DFT results

Ba3 N4 Zn3 (No. 1), without spin polarization | r²SCAN | volume 21.4 Å³ per atom
Co2 Pd1 S4 (No. 74) | GGA-PBEsol | volume 14.8 Å³ per atom
C3 Cr1 Mo3 (No. 31) | r²SCAN | volume 10.7 Å³ per atom
C2 Cr2 V1 (No. 63) | r²SCAN | volume 9.6 Å³ per atom [expt.: volume = 9.27 Å³/atom (diffraction)]
H1 Ru3 (No. 182) | r²SCAN | volume 10.7 Å³ per atom
BiAl2O5 (P4/mmm) | r²SCAN+rVV10 | volume 12.5 Å³ per atom
S5 Sn3 (No. 194) | r²SCAN+rVV10 | volume 23.9 Å³ per atom
Au2 Ni1 O4 Zr1 (No. 123) | r²SCAN+U | volume 12.5 Å³ per atom
O7 Sr1 W2 (No. 2) | r²SCAN | volume 14.5 Å³ per atom
MoNi2Si2 (R-3m) | r²SCAN | volume 12.3 Å³ per atom
RuB (P63/mmc) | r²SCAN | volume 10.1 Å³ per atom
ordered Ba$_{0.4}$Ca$_{0.6}$O (No. 166) | r²SCAN | volume 16.5 Å³ per atom
H4 Mn1 V1 (No. 166) | r²SCAN | volume 6.8 Å³ per atom
Rh3 Sb1 Te5 (No. 10) | r²SCAN+rVV10 | volume 23.5 Å³ per atom
ordered PdSe$_{0.5}$S$_{0.5}$ (No. 40) | r²SCAN+rVV10 | volume 18.5 Å³ per atom
Ag2 As1 In1 (No. 25) | r²SCAN+rVV10 | volume 22.5 Å³ per atom